Computed values

## Nb2TaC3 [P-6m2]
PET-MAD-S 1.6 (machine-learned potential) results
volume per atom: 13.1 A^3/atom

## SnZnO3 [C2/m], (100) biaxial strain, ε = -0.8%
rigid-ion Morse (force field) results
volume per atom: 12.0 A^3/atom

## Pt4Si3Ge [Pm], -1.5% biaxial strain in the (001) plane
PBE results
volume per atom: 15.5 A^3/atom

## Co4GeSi3 [R3]
PET-OMat-S (machine-learned potential) results
volume per atom: 11.3 A^3/atom

## Sc3C2Cl [P-3m1]
WC results
volume per atom: 14.6 A^3/atom

## VW3CN3 [P3m1]
PBE results
volume per atom: 10.1 A^3/atom

## Mo3SnS8 [Imm2]
GFN1-xTB (tight binding) results
remark: doubtful: it relaxed to a cell whose proportions differ from the given one's by over 8%
volume per atom: 18.1 A^3/atom

## Hf2SSe3 [P3m1]
PBE+D3(BJ) results
volume per atom: 23.5 A^3/atom

## rock-salt LiF
PET-OMat-S (machine-learned potential) results
volume per atom: 8.4 A^3/atom
measured: volume 8.17 Å³/atom (diffraction)

## GeSiO4 [P-421m], +1.5% uniaxial strain along [001]
PET-MAD-S 1.6 (machine-learned potential) results
volume per atom: 8.6 A^3/atom

## 2H-WSe2 [P63/mmc], +0.8% biaxial strain in the (0001) plane
PBE+D3(BJ) results
volume per atom: 20.1 A^3/atom
measured: unstrained WSe2 (P63/mmc): volume 20.26 Å³/atom (diffraction)

## BiSe3 [R3m]
PBE+D4 results
volume per atom: 25.2 A^3/atom

## AlGa4InN6 [P3m1]
rev-vdW-DF2 results
volume per atom: 12.1 A^3/atom

## Ce3Ga [Pm-3m], at 2 GPa
LDA results
volume per atom: 21.8 A^3/atom

## Sn3GeS2Se6 [P-3m1], (0001) biaxial strain, ε = -1.6%
PBE+D3(BJ) results
volume per atom: 23.6 A^3/atom

## MgCdZn2O4 [Amm2], -1.6% uniaxial strain along [010]
PBEsol results
volume per atom: 13.4 A^3/atom

## InCoNb2S2 [Pm], (001) biaxial strain, ε = +1.5%
SevenNet-0 (machine-learned potential) results
volume per atom: 16.9 A^3/atom

## Sc3Y2N5 [R-3m], (0001) biaxial strain, ε = +1%
PET-OMat-S+D3(BJ) (machine-learned potential) results
volume per atom: 12.7 A^3/atom

## ZrHfO4 [Cmmm], pressure: 4 GPa
PET-MAD-S 1.6 (machine-learned potential) results
volume per atom: 12.5 A^3/atom

## Sr2OS [R-3m]
PBE results
volume per atom: 22.4 A^3/atom

## Al5W [P6322], uniaxial strain ε = +0.8% along [0001]
r2SCAN results
volume per atom: 15.2 A^3/atom

## laitakarite (Bi4Se3) [R-3m]
PBE+D3(BJ) results
volume per atom: 29.8 A^3/atom
measured: volume 30.08 Å³/atom (diffraction)

## Al6InPAs6 [Imm2]
PBE results
volume per atom: 23.9 A^3/atom

## AgAu [P-6m2]
r2SCAN results
volume per atom: 17.5 A^3/atom

## TiSiO4 [Pmc21]
MACE-MPA-0 (machine-learned potential) results
volume per atom: 18.6 A^3/atom

## LiGe3P3 [Pmc21]
SevenNet-l3i5 (machine-learned potential) results
volume per atom: 20.8 A^3/atom

## SnO [Pmn21], uniaxial strain ε = +0.5% along [001]
PBE+D3(BJ) results
volume per atom: 18.6 A^3/atom
measured: unstrained SnO (P4/nmm): volume 17.46 Å³/atom (diffraction)

## spinel In2MgO4, pressure: 10 GPa
CHGNet 0.3.0 (machine-learned potential) results
volume per atom: 12.4 A^3/atom

## LaYAl2O6 [I-42m], -1% uniaxial strain along [001]
SevenNet-l3i5 (machine-learned potential) results
volume per atom: 10.7 A^3/atom

## ZrV4N5 [Immm], -1.2% uniaxial strain along [100]
MACE-MPA-0 (machine-learned potential) results
volume per atom: 9.4 A^3/atom

## NbFeSb [F-43m]
PET-OMat-S (machine-learned potential) results
volume per atom: 17.7 A^3/atom

## BiNbLi2O6 [R-3]
MACE-MPA-0 (machine-learned potential) results
volume per atom: 11.9 A^3/atom